Simulation summary

| Formula | Symmetry | observed | Theory | Formation energy [eV atom⁻¹] |
|---|---|---|---|---|
| monoclinic Ca3Si2P4 | #14 | - | r2SCAN meta-GGA | -1.04 |
| monoclinic zirconium chloride ZrCl4 | #13 | formation enthalpy -980.52 kJ/mol, or -2.0325 eV/atom (polycrystal, 298.15 K, chlorination calorimetry) | r²SCAN+rVV10 | -2.16 |
| cubic perovskite CsCaBr3 | - | - | r²SCAN+rVV10 | -2.25 |
| tetragonal Ca-Cu-Al compound CaCu2Al2 | #139 | - | r2SCAN meta-GGA | -0.27 |
| tetragonal Ba2Fe2OSe2F2 | #139 | - | r2SCAN meta-GGA | -2.31 |
| hexagonal Sc2(SeO3)3 | #176 | Sc2(SeO3)3 (amorphous): formation enthalpy -660.91 kcal/mol, or -2.0471 eV/atom (298 K, solution calorimetry) | r2SCAN meta-GGA | -1.94 |
| B20 PtAl | #198 | formation enthalpy -199.9 kJ/mol (quoted from the de Boer and Pretorius compilations) | r2SCAN meta-GGA | -1.11 |
| monoclinic AgGeTeO6 | #15 | - | r2SCAN meta-GGA | -1.08 |
| K4Fe3F12 | C2/m | - | r²SCAN+U | -2.87 |
| LiInP2O7 | P21 | - | r2SCAN meta-GGA | -2.37 |
| monoclinic LiVP2O7 | #4 | - | r²SCAN+U | -2.59 |
| perovskite SmTiO3 | - | - | r²SCAN+U | -3.57 |
| cubic calcium aluminum oxide Ca6Al7O16 | #220 | - | r2SCAN meta-GGA | -3.27 |
| orthorhombic perovskite NaCoF3 | - | - | r²SCAN+U | -2.63 |
| triclinic silver niobium fluoride AgNb2F12 | #2 | - | r²SCAN+rVV10 | -2.96 |
| vesignieite (BaCu3V2O8(OH)2) | #12 | - | r2SCAN meta-GGA | -1.86 |
| CsTiF4 | P4/nmm | - | r²SCAN+U | -3.56 |
| monoclinic AsTeSe3 | #11 | - | r²SCAN+rVV10 | 0.01 |
| monoclinic ZrPN3 | #15 | - | r2SCAN meta-GGA | -1.20 |
| TiO(SO4) | C2/c | TiO(SO4) (phase not stated): formation enthalpy -1637 kJ/mol (298 K) | r2SCAN meta-GGA | -2.22 |
| hexagonal Y3CuGeSe7 | #173 | - | r2SCAN meta-GGA | -1.48 |
| monoclinic Bi3AsS3 | #11 | - | r²SCAN+rVV10 | -0.27 |
| orthorhombic calcium zinc arsenide Ca2ZnAs2 | #36 | - | r2SCAN meta-GGA | -1.16 |
| orthorhombic yttrium gallium sulfide YGaS3 | #40 | - | r²SCAN+rVV10 | -1.56 |